First-principles data

1. MgAl2P2 in P63/mmc: PBEsol+D3(BJ) heat of formation -0.42 eV per atom
2. FeCu3C6N6 in P-31m: DFT-PBEsol heat of formation 0.35 eV per atom
3. Sc6SiC in P2/m: DFT-r2SCAN calculated electronic band gap 0.00 eV
4. CsCl-type FeAl: DFT-PBEsol DOS within ~0.2 eV of EF 1.123 states/eV per atom, mean carrier speed at the Fermi energy 3.144 10⁵ m/s, spin polarization ratio near the Fermi energy -72.74 %, largest single-site spin moment (m_max) 0.686 Bohr magnetons, energy relative to the Pnma phase -79.22 meV/atom [expt.: ordered moment = 0 μB (for Fe)]